DFT results

ScHf [P4/nmm] by r2SCAN+D4 (remark: the magnetic order is undecided) → largest site-resolved magnetic moment 0.17 μB, magnetization 0.00 T, unsigned degree of spin polarisation at E_F 0.00 %, energy advantage of parallel spin alignment over the best alternative arrangement -3 meV per magnetic atom
BaPd2Al2 [P4/nmm] by r²SCAN → bandwidth of hyperbolic dispersion 0.00 eV, chroma in the L*a*b* color space 13, CIELAB lightness 86, colour coordinate a* -4, b* (yellowness/blueness) 12, smallest principal plasma frequency ħω_p 3.18 eV
technetium carbide (Tc4C) [R-3m], (01-12) surface by r²SCAN → workfunction 4.55 eV
gamma-Bi2MoO6 by PBEsol → theoretical minimum direct energy gap 1.96 eV
copper chromium oxide (CuCrO2) [R-3m], start: r²SCAN by spin-polarised G0W0 from r2SCAN → E(lowest empty d) − E_CBM (G0W0, r2SCAN starting point) 0.00 eV
InIr3S6 [I41/amd], temperature: 300, mass of: S, mass: 96.0 by Boltzmann equation in r2SCAN+rVV10, with S's mass set to 96 → orientation-averaged phonon thermal conductivity at room temperature from the Boltzmann transport equation using r²SCAN and a modified mass for one element 11.12 W/m·K, largest principal value of the r2SCAN BTE lattice thermal conductivity tensor at room temperature with the mass of one element artificially altered 12.10 W/m·K, lattice thermal conductivity along the least conductive direction at room temperature (BTE, r2SCAN, one element's atomic mass modified) 9.15 W/m·K, lattice thermal conductivity anisotropy κ_max/κ_min at room temperature with one element's mass changed (BTE, r2SCAN) 1.32, isotopically pure average lattice thermal conductivity at room temperature (r2SCAN, BTE, one element's mass changed) 11.20 W/m·K, mean relative phonon linewidth at room temperature (BTE, r2SCAN, one element's mass changed) 0.40 %
intermetallic TiW7 [Im-3m] by r²SCAN → bulk elastic modulus 294 GPa
1T-NbS2 by r2SCAN+rVV10 → theoretical bandgap energy 0.00 eV [experiment: NbS2 (2H, P63/mmc): band gap 0 eV (a metal, no gap)]
technetium ruthenium silicide (TcRuSi) [I4mm], spin-orbit: if heavy by isotropic Eliashberg theory in r2SCAN → isotropic Eliashberg T_c (r2SCAN, SOC-corrected where applicable) 6.7 K
Ga3AsS3 [P63mc] by r2SCAN+rVV10 → formation enthalpy -0.68 eV atom⁻¹
intermetallic MgAg2Sn [Fm-3m] by r²SCAN → net spin moment 0.00 μ_B/atom
CaSiN2 [P212121] by r²SCAN → atomic volume 11.9 Å3/atom [experiment: CaSiN2 (Pbca): volume 12.11 Å³/atom (150 K, diffraction)]
SrHfV2MoO11 [Cc] by r²SCAN → theoretical bandgap energy 2.70 eV
RhIrAs [F-43m] by r²SCAN → elastic shear modulus 87 GPa, modulus of elasticity in tension 232 GPa
NaLiSrMgF6 [P21] by r²SCAN → bulk elastic modulus 62 GPa
Cu3ScGa2O6 [P-3m1] by r2SCAN+U → mass density 5.65 g/cm^3, formation energy with respect to competing phases 30 meV atom⁻¹
ordered Ta0.5Nb0.5N [P-6m2] by a learned potential, at 300 K with vibrations, on a structure that the potential relaxed and DFT didn't → finite-temperature volume V at room temperature (MLIP, vibrations included) 10.69 Å3/atom
barium magnesium nickel oxide (BaMgNi2O6) [R-3], (2-1-16) surface, ISPIN = 1 by r²SCAN → VBM depth below vacuum 5.19 eV
barium scandium oxide (Ba3Sc4O9) [R-3] by a fit to the RPA's screening (on r2SCAN's bands) → screening wavenumber 1.41 Å⁻¹
GaCrF6 [Imma] by r2SCAN+U → atomic volume 16.2 Å3/atom
CaMgZn4N4 [P-3m1], (01-13) surface by r²SCAN → surface energy σ 1.13 J m⁻²
FeAlO2(OH)2 [Pmn21] by r2SCAN+rVV10 → largest site-resolved magnetic moment 3.78 μB, magnetization 0.00 T, energy advantage of parallel spin alignment over the best alternative arrangement -206 meV per magnetic atom
Ag2HgSiTe4 [Pmn21] by r²SCAN → atomic volume 31.6 Å3/atom
D022 TiAl3 [I4/mmm] by r²SCAN → mass density 3.42 g/cm^3, formation energy with respect to competing phases 9 meV atom⁻¹, cohesive energy (E_coh) 4.30 eV atom⁻¹, D(E_F) 0.39 per eV per atom [experiment: density 3.4 g/cm³]
lithium thallium fluoride (Li3TlF6) [Pna21] by HSE06 → theoretical minimum direct energy gap 5.34 eV
Cd2Te3I2Br2 [P21/m] by r2SCAN+D4 → bulk elastic modulus 17 GPa
intermetallic LaPd2Cd3 [P6/mmm], (30-31) surface by PBEsol → workfunction 3.77 eV
terbium scandium selenide (TbScSe2) [R-3m] by r2SCAN, harmonic → lowest zone-center optical phonon frequency from r2SCAN (imaginary modes shown as negative) 65 cm-1, max. phonon frequency at q = 0 (r2SCAN, without NAC) 218 cm-1, softest cell-doubling zone-boundary phonon in r2SCAN (imaginary frequencies given as negative) 35 cm-1, r²SCAN minimum phonon frequency (negative if imaginary, otherwise set to 0) 0 cm-1, maximum phonon wavenumber at the r2SCAN level 220 cm-1, ⟨ω_ph⟩ (r2SCAN) 136 cm-1
magnesium scandium nitride (Mg2Sc3N4) [R-3m], spin-orbit: if heavy by r²SCAN → electrical resistivity of a square nanowire 8 nm wide at room temperature (r2SCAN, with any SOC correction) 62.2 μΩ cm
Hg2TaNbO6 [Ima2] by r²SCAN → net spin moment 0.00 μ_B/atom
intermetallic Co7Pt [Fm-3m] by r²SCAN → theoretical bandgap energy 0.00 eV
vanadium sulfide (V2S5) [Fdd2], (311) surface by r²SCAN (remark: perhaps lowered by a distortion) → surface energy σ 0.08 J m⁻²